DFT results

Task: estimate the GW (G0W0@r2SCAN) result for SrPb2Te3 (P-3m1).
Answer: calculated maximum gap around the Fermi energy 1.823 eV and calculated occupied-unoccupied gap 1.823 eV

Q: What does GGA-PBEsol give for oxygen-site chlorine (ClO) in BaSr3Sb2O (I4mm) (substitution level 1/5)?
A: The calculated maximum gap around the Fermi energy is 0.762 eV and the calculated occupied-unoccupied gap is 0.000 eV.

Q: What does TPSS give for Ga5AlP2As4 (Pmm2)?
A: The calculated maximum gap around the Fermi energy is 1.244 eV and the calculated occupied-unoccupied gap is 1.244 eV.

Task: estimate the B3LYP result for germanium-site silicon (SiGe) in Sr2AlGeAs (P-1) (substitution level 1/6).
Answer: calculated maximum gap around the Fermi energy 1.025 eV and calculated occupied-unoccupied gap 1.025 eV

Q: What does HSE06 hybrid DFT give for nickel-site rhenium (ReNi) in NiO (R-3m) (substitution level 1/14) (remark: doubtful: the moment doesn't fit the electron count, so bands are partly filled on this k-mesh)?
A: The calculated maximum gap around the Fermi energy is 1.783 eV, the calculated occupied-unoccupied gap is 0.000 eV, the total spin moment ms of the cell is 0.750 μB and the largest on-site spin moment is 1.663 μB.
Experiment gives undoped NiO (R-3m) a band gap of 3.5 eV (4 K, optical reflectivity).

Q: What does HSE06 hybrid DFT give for the neutral tellurium vacancy (VTe) (site 1 of 2) in La5AgTe8 (I-4) (28-atom supercell)?
A: The calculated maximum gap around the Fermi energy is 1.334 eV and the calculated occupied-unoccupied gap is 0.000 eV.

Q: What does DFT-LDA give for gallium-site germanium (GeGa) in Ga2AlAs3 (I-4m2) (-1.2% (001) epitaxial strain, dopant fraction 1/10)?
A: The calculated maximum gap around the Fermi energy is 0.497 eV and the calculated occupied-unoccupied gap is 0.000 eV.

Q: What does MS2 give for alpha-NbO2?
A: The calculated maximum gap around the Fermi energy is 0.672 eV and the calculated occupied-unoccupied gap is 0.672 eV.
In experiments on it, the band gap is 0.88 eV.

Q: What does DFT-LDA give for germanium-site tin (SnGe) in SrInGeH (P3m1) (substitution level 1/9)?
A: The calculated maximum gap around the Fermi energy is 0.404 eV and the calculated occupied-unoccupied gap is 0.404 eV.

Q: What does DFT-LDA give for magnesium-site indium (InMg) in MgPtO3 (R3c) (substitution level 1/8)?
A: The calculated maximum gap around the Fermi energy is 1.115 eV and the calculated occupied-unoccupied gap is 0.000 eV.

Task: estimate the HSE06 hybrid DFT result for Mn substituting for Te in TeO3 (R-3c) (25% Mn).
Answer: calculated maximum gap around the Fermi energy 2.023 eV, calculated occupied-unoccupied gap 0.000 eV, total spin moment ms of the cell 1 μB and largest on-site spin moment 2.515 μB
Measurements on undoped TeO3 (VF3-type rhombohedral (phase I, beta-TeO3), R-3c) find a band gap of 3.25 eV (powder).

Q: What does DSH give for the neutral oxygen vacancy (VO) (site 9 of 10) in Li6CuB4O10 (P1) (42-atom supercell) (remark: doubtful)?
A: The calculated maximum gap around the Fermi energy is 2.532 eV.

Q: What does TASK give for the neutral strontium vacancy (VSr) (site 1 of 2) in Sr3GeSe4 (Pmn2_1) (32-atom supercell)?
A: The calculated maximum gap around the Fermi energy is 1.326 eV and the calculated occupied-unoccupied gap is 1.326 eV.

Q: What does r2SCAN+D4 give for LiSbS2 (R-3)?
A: The calculated maximum gap around the Fermi energy is 1.477 eV and the calculated occupied-unoccupied gap is 1.477 eV.

Q: What does TASK give for YAgOSe (R-3m)?
A: The calculated maximum gap around the Fermi energy is 1.690 eV and the calculated occupied-unoccupied gap is 1.690 eV.

Task: estimate the HSE06 hybrid DFT result for phosphorus-site germanium (GeP) (next to 3 B and 1 Ga) in GaB2P2Sb (P3m1) (substitution level 1/8).
Answer: calculated maximum gap around the Fermi energy 0.746 eV and calculated occupied-unoccupied gap 0.000 eV

Task: estimate the PBE0 result for a neutral O vacancy (site 5 of 6) in CuZn2WO6 (P1) (30-atom cell) (remark: doubtful: the result may owe much to the strain of another method's geometry).
Answer: calculated maximum gap around the Fermi energy 1.970 eV and calculated occupied-unoccupied gap 1.970 eV

Task: estimate the HSE06 hybrid DFT result for Mn substituting for Cu in Cu2FeSnS4 (I-42m) (1 in 8) (remark: not the ground state; doubtful: the moment doesn't fit the electron count, so bands are partly filled on this k-mesh).
Answer: calculated maximum gap around the Fermi energy 0.996 eV, calculated occupied-unoccupied gap 0.000 eV, total spin moment ms of the cell 20.75 μB and largest on-site spin moment 4.459 μB
Experiment gives undoped Cu2FeSnS4 (I-42m) an optical gap of 1.32 eV (at an unstated temperature, from a Tauc plot of absorbance, the lower of two powders, the other giving 1.39 eV).

Task: estimate the HSE06 hybrid DFT result for niobium-site sodium (NaNb) in wolframite-type ScNbO4 (substitution level 1/4).
Answer: calculated maximum gap around the Fermi energy 2.134 eV, calculated occupied-unoccupied gap 1.497 eV, total spin moment ms of the cell 4 μB and largest on-site spin moment 0.834 μB
Experimentally, undoped ScNbO4 (monoclinic wolframite-type, P2/c) has a band gap of 4.8 eV (powder, UV-vis diffuse reflectance).

Task: estimate the HSE06 hybrid DFT result for InGaAlN3 (P63mc).
Answer: calculated maximum gap around the Fermi energy 2.108 eV and calculated occupied-unoccupied gap 2.108 eV

Task: estimate the r2SCAN+D3(BJ)-ATM result for mercury-site zinc (ZnHg) in cubic HgF2 (substitution level 1/16).
Answer: calculated maximum gap around the Fermi energy 1.587 eV and calculated occupied-unoccupied gap 1.587 eV

Q: What does HSEsol give for Cd5SSeTe3 (Cm)?
A: The calculated maximum gap around the Fermi energy is 0.863 eV and the calculated occupied-unoccupied gap is 0.863 eV.

Task: estimate the HSE06+D3(BJ) result for the neutral tellurium vacancy (VTe) in SbTeBr (C2/m) (36-atom supercell).
Answer: calculated maximum gap around the Fermi energy 1.318 eV and calculated occupied-unoccupied gap 1.318 eV

Q: What does r2SCAN+rVV10 give for vanadium-site sodium (Na(V)) in zircon-type LuVO4 (I4_1/amd) (substitution level 1/6) (remark: doubtful)?
A: The calculated maximum gap around the Fermi energy is 1.416 eV.
Experimentally, undoped LuVO4 (I41/amd) has a band gap of 3.8 eV (single crystal).